First-principles data

crystal; symmetry; system; functional; remark; result; experimental value
Hf5S6Se4; P3m1; +2% biaxial strain in the (0001) plane; PBE+D3(BJ); -; "strain energy Es 7.698 meV/atom; avg. in-plane stress (+ = tension) 2.934 GPa"; -
Sn₂TaSe₃Te₃; P3m1, no. 156; -; PBE+D3(BJ); -; mean density of states in a window of roughly ±0.2 eV centred on EF 0.556 states/eV per atom; -
ordered Al₀.₅In₀.₅As; P3̄m1, no. 164; at 2 GPa; DFT (r2SCAN); -; mean density of states in a window of roughly ±0.2 eV centred on EF 0.441 states/eV per atom; -
LiSb₂GaSe₅; P3m1, no. 156; -; PBE+D3(BJ); -; mean density of states in a window of roughly ±0.2 eV centred on EF 0.213 states/eV per atom; -
La₂Ni₈GaCu; P6̄m2, no. 187; -; MACE-MPA-0 (machine-learned potential); -; bulk elastic modulus 126 GPa; -
ordered In₀.₂Al₀.₈P; R3m, no. 160; +1% uniaxial strain along [0001], other dimensions held; DFT (PBE); -; harmonic mean of the directional hole effective masses 0.382 mₑ; -
TaS₂; -; ultrathin sheet; DFT (PBE); -; WF 5.11 eV; -
ZrTi₃Si₂Ge₂; Pm, no. 6; +0.8% biaxial strain in the (010) plane; MACE-MPA-0 (machine-learned potential); -; "strain energy Es 1.709 meV/atom; avg. in-plane stress (+ = tension) 2.091 GPa"; -
wurtzite ZnSe; -; +1% biaxial strain in the (0001) plane; optB88-vdW; -; cell volume per atom 24.5 Å³/atom; unstrained ZnSe (P63mc): volume 22.39 Å³/atom (diffraction)
Mg2CdZnTe4; P3m1; P3m1 order with 10% unlike pairs; DFT (r2SCAN); doubtful: it includes the strain energy of another functional's geometry; energy difference ΔE with respect to the P3m1 arrangement having 20% dissimilar-atom pairs -0.995 meV/atom; -
monoclinic GaAlO₃; -; -1% biaxial strain in the (001) plane; DFT (PBEsol); -; cell volume per atom 10.0 Å³/atom; -
Ba2SrTi3O9; P3m1; -0.75% biaxial strain in the (001) plane; MACE-MPA-0 (machine-learned potential); -; cell volume per atom 13.0 Å³/atom; -
In₂YAlN₄; P3m1, no. 156; -; DFT (PBE); -; cell volume per atom 15.2 Å³/atom; -
Na₂BiSbO₆; R3, no. 146; +2% biaxial strain in the (0001) plane; MACE-MPA-0 (machine-learned potential); -; cell volume per atom 14.5 Å³/atom; -
CuAgAl2Se4; I-4; -2% biaxial strain in the (001) plane; DFT (PBEsol); -; conduction-band effective mass 0.11 mₑ; -
ordered Zr₀.₅Ti₀.₅Si; P2₁/m, no. 11; -1.5% biaxial strain in the (100) plane; PET-OMat-S (machine-learned potential); -; "strain energy Es 7.155 meV/atom; avg. in-plane stress (+ = tension) -4.747 GPa"; -